DFT results

## α-lithium nitride, +3% biaxial strain in the (10-10) plane, other dimensions held
PBE0 results
calculated Eg^dir: 2.679 eV

## HfSnS2Se2, sheet, +2% uniaxial strain in its plane, at right angles to a shortest lattice vector
GGA-PBE results
elastic strain energy: 2.225 meV atom⁻¹
in-plane uniaxial stress (+ tensile, − compressive): 0.835 N/m

## Sc4YN5 [I4/mmm, #139]
PET-OMAD-S (machine-learned potential) results
bulk modulus B0: 191 GPa

## SnSiO3 [R-3, #148]
MACE-MPA-0 (machine-learned potential) results
min. optical phonon freq. at Γ (imag. as negative): 100.9 1/cm

## PbZnSSe [P3m1, #156], +1.5% uniaxial strain along [1-100], other dimensions held
PBE+D3(BJ) results
remark: doubtful: the gap is so narrow that the bands may be inverted
mh* (harmonic average over directions): 0.292 m₀

## PbSnO2 [P4mm, #99], +1.5% uniaxial strain along [110]
r2SCAN meta-GGA results
remark: doubtful
mh* (harmonic average over directions): 1.581 m₀

## Cr5Ga11Al2 [Amm2, #38]
GGA-PBE results
magnetic moment: 0.10 μB per atom

## fcc thallium
WC results
remark: doubtful: it includes the strain energy of another functional's geometry
total energy relative to the hexagonal close-packed (A3) phase: 19.00 meV atom⁻¹

## HfSn3O8 [Cmmm, #65]
SevenNet-l3i5 (machine-learned potential) results
mean atomic volume: 11.2 A^3/atom

## BO2N, sheet, +1% uniaxial strain in its plane, at right angles to a shortest lattice vector
DFT-LDA results
elastic strain energy: 0.595 meV atom⁻¹
in-plane uniaxial stress (+ tensile, − compressive): 1.424 N/m

## fluorite-type platinum dialuminide, +1% biaxial strain in the (001) plane
MS2 results
average DOS within approximately ±0.2 eV of the Fermi level: 0.389 states/eV per atom
Fermi velocity averaged over the Fermi surface: 10.02 10⁵ m/s

## Ti2Ga [P63/mmc, #194]
PET-MAD-S 1.6 (machine-learned potential) results
mean atomic volume: 16.0 A^3/atom
expt.: volume = 16.15 Å³/atom (diffraction)

## ordered Sr0.5Ca0.5S [R-3m, #166]
GGA-PBE results
calculated Eg^dir: 3.079 eV

## Ga5P2AsSb2 [Cm]
GGA-PBEsol results
mh* (harmonic average over directions): 0.075 m₀

## NiAgCu2 [P2, #3], +3% biaxial strain in the (001) plane
GGA-PBEsol results
calculated VBM–CBM gap: 0.00 eV

## SnTi3S8 [P-4]
SevenNet-0 (machine-learned potential) results
arithmetic mean of the Voigt and Reuss shear moduli: 5.23 GPa
VRH Young's modulus: 11.65 GPa
elastic tensor component C11: 9.37 GPa
elastic tensor component C12: -1.58 GPa
elastic tensor component C13: 4.54 GPa
elastic tensor component C33: 21.58 GPa

## Al3B3N5P [Amm2, #38]
r²SCAN+D3(BJ) results
average DOS within approximately ±0.4 eV of the Fermi level: 0.088 states/eV per atom

## PtPdSe4 [P21/c, #14]
PBE0@PBE results
calculated Eg^dir: 1.940 eV

## NbWS2Te2, sheet
rVV10 results
remark: doubtful
WF: 4.89 eV

## ordered Sn0.5Si0.5O2 [P321, #150]
SevenNet-0 (machine-learned potential) results
min. optical phonon freq. at Γ (imag. as negative): -64.35 1/cm

## TeMoO6, sheet
GGA-PBEsol results
lattice parameter a: 3.738 Å
unit cell dimension b: 3.800 Å
nearest-neighbor distance averaged over all atoms: 1.813 Å
vertical height h between the lowest and highest atoms: 6.337 Å
longest center-to-vertex distance in the Te coordination polyhedron: 1.985 Å

## In2Ga2SeTe3 [Fmm2]
RPBE results
me*: 0.19 m₀

## Pt2NiCu3 [Cm]
SevenNet-0 (machine-learned potential) results
ΔHf: -0.10 eV/atom

## rhombohedral germanium selenide
DFT-LDA results
calculated Eg^dir: 0.277 eV
expt.: GeSe (Pnma): smallest direct gap = 1.15 eV (single crystal, room-temperature absorption)

## cubic perovskite potassium zinc fluoride [Pm-3m, #221]
GGA-PBEsol results
mean atomic volume: 13.4 A^3/atom
expt.: volume = 13.29 Å³/atom (diffraction)

## sodium octafluoroprotactinate(V) (Na3PaF8) [I4/mmm, #139], +2.4% uniaxial strain along [001]
r2SCAN meta-GGA results
min. optical phonon freq. at Γ (imag. as negative): 44.87 1/cm
⟨ε∞⟩: 2.176
static refractive index n(0) averaged over directions: 1.475
signed birefringence (nε − nω): -0.009

## MoWNi [P3m1]
EAM (force field) results
elastic tensor component C44: 41.00 GPa
Poisson's ratio (Hill): 0.355
speed of sound (longitudinal, polycrystalline): 3.827 km/s
speed of sound (shear waves, polycrystal): 1.814 km/s
ΘD (elastic): 243.6 K

## ordered GaP0.5Sb0.5 [P-4m2, #115]
PET-MAD-S 1.6+D3(BJ) (machine-learned potential) results
mean atomic volume: 23.9 A^3/atom

## In4Ga2P3As3 [Cm], -1.5% biaxial strain in the (001) plane, other dimensions held
GGA-PBE results
elastic strain energy: 5.269 meV atom⁻¹
mean in-plane stress σ∥ (positive = tensile): -2.212 GPa

## Pd3In5Al [P3m1, #156]
MACE-MPA-0 (machine-learned potential) results
elastic tensor component C44: 18.34 GPa

## Mn2FePt [P4/mmm, #123], on the lattice of Mn2FeNi
GGA-PBE results
average DOS within approximately ±0.2 eV of the Fermi level: 1.079 states/eV per atom
spin polarization near the Fermi level: 11.63 %
highest spin magnetic moment among all atomic sites: 3.481 μB

## stannite CZTS, +1.6% biaxial strain in the (001) plane
GGA-PBE results
mean atomic volume: 20.7 A^3/atom
expt.: unstrained Cu2ZnSnS4 (I-4): volume = 20.02 Å³/atom (293 K, diffraction)